Simulation summary

compound  symmetry  system  functional  V/N [Å3/atom]  experimental value
CaCd2As2  P-3m1  -  PET-OMAD-S (machine-learned potential)  23.5  volume = 23.99 Å³/atom (diffraction)
B20 MnSi  -  -1.6% strain applied along the [111] axis  LDA  10.8  unstrained MnSi (P213): volume = 11.82 Å³/atom (diffraction)
PbGeSiO6  P2  -  PET-OMat-S (machine-learned potential)  18.0  -
CuMnTi2F11  C2/m  -  PBE+U  13.3  -
RuPt  P-6m2  under biaxial strain of +1.5% in the (11-20) plane  GGA-PBEsol  14.4  -
fluorite-type LaH2  Fm-3m  started as I4/mmm  GGA-PBEsol  14.6  volume = 15.00 Å³/atom (diffraction)
BaSrZr2O6  Cmmm  -  SevenNet-l3i5 (machine-learned potential)  15.0  -
Fe2Au3  I4/mmm  -  GGA-PBE  15.8  -
BaHfS3  Pm-3m  -  MACE-MPA-0 (machine-learned potential)  24.9  -
Fe5Pt2Ni4Ag  Pmm2  -  EAM (force field)  12.2  -
RuPbS4  Cmmm  at 2.5 GPa  GGA-PBEsol  20.8  -
BaPbZr2O6  Pmm2  -  MACE-MPA-0 (machine-learned potential)  15.3  -